Computed values

NbTi3Sb2P2 (space group P3m1, No. 156) by HSE06 → V/N 17.8 Å3/atom
MoTiSiGe3 (space group C2, No. 5), (010) biaxial strain, ε = -0.75% by PBEsol → V/N 14.6 Å3/atom
NaRb2TlF6 (space group R-3, No. 148), (0001) biaxial strain, ε = -2.25% by r2SCAN → V/N 16.6 Å3/atom
dizirconium silicide (Zr2Si) (space group P6_3/mmc, No. 194) by LDA → V/N 17.9 Å3/atom; vs experiment: Zr2Si (I4/mcm): volume 19.29 Å³/atom (diffraction)
MgYNO (space group P4/mmm, No. 123) by SCAN → V/N 12.6 Å3/atom
ordered Mg0.5Zn0.5O (space group I4_1/amd, No. 141) by PET-OMAD-S (machine-learned potential) → V/N 9.5 Å3/atom
Ir2In2B (space group Immm, No. 71), pressurized to 4.5 GPa by LDA → V/N 15.1 Å3/atom
ordered TaAl0.75Ga0.25B (space group Cm, No. 8) by PBEsol (remark: doubtful: it relaxed to a cell whose proportions differ from the given one's by over 8%) → V/N 12.4 Å3/atom
Cs2Rb2BeP2 (space group R-3m, No. 166) by r2SCAN+D4 → V/N 38.3 Å3/atom
BeHgZn2S4 (space group I-42m) by r2SCAN → V/N 19.4 Å3/atom
Sc2PBi (space group P6_3/mmc, No. 194), (11-20) biaxial strain, ε = +0.5% by r2SCAN+SOC → V/N 22.7 Å3/atom
BeZn2CdSeTe3 (space group Pm, No. 6), pressurized to 4 GPa by MACE-MPA-0 (machine-learned potential) → V/N 26.1 Å3/atom
In4Al2PSb5 (space group P3m1, No. 156) by r2SCAN → V/N 31.6 Å3/atom
ScSnTe (space group P4/nmm, No. 129) by PBEsol → V/N 24.2 Å3/atom
β-elemental tin (space group I4_1/amd, No. 141), (100) biaxial strain, ε = -0.8% by MACE-MPA-0 (machine-learned potential) → V/N 28.2 Å3/atom; vs experiment: unstrained Sn (I41/amd): volume 27.05 Å³/atom (diffraction)
ordered AlP0.4Sb0.6 (space group I-4m2, No. 119) by PET-OMat-S+D3(BJ) (machine-learned potential) → V/N 25.2 Å3/atom
MgZn2Se2Te (space group Cm) by HISS → V/N 25.9 Å3/atom
AgMnInS3 (space group P1) by r2SCAN → V/N 23.5 Å3/atom
BaSrTiNbO6 (space group F-43m, No. 216) by MACE-MPA-0 (machine-learned potential) → V/N 13.4 Å3/atom
Sn5SiP6 (space group Cm) by rVV10 (remark: doubtful: it relaxed to a cell whose proportions differ from the given one's by over 8%) → V/N 26.4 Å3/atom
TiTaCd2 (space group P4/mmm, No. 123) by r2SCAN+rVV10 → V/N 18.4 Å3/atom
CdMgZnSSe2 (space group Cc, No. 9) by PET-MAD-S 1.6+D3(BJ) (machine-learned potential) → V/N 24.2 Å3/atom
hafnium(IV) telluride (HfTe2) (space group P-3m1, No. 164), pressurized to 1 GPa by rVV10 → V/N 30.6 Å3/atom
Ti2NbSn (space group Ama2) by MACE-MPA-0 (machine-learned potential) → V/N 18.2 Å3/atom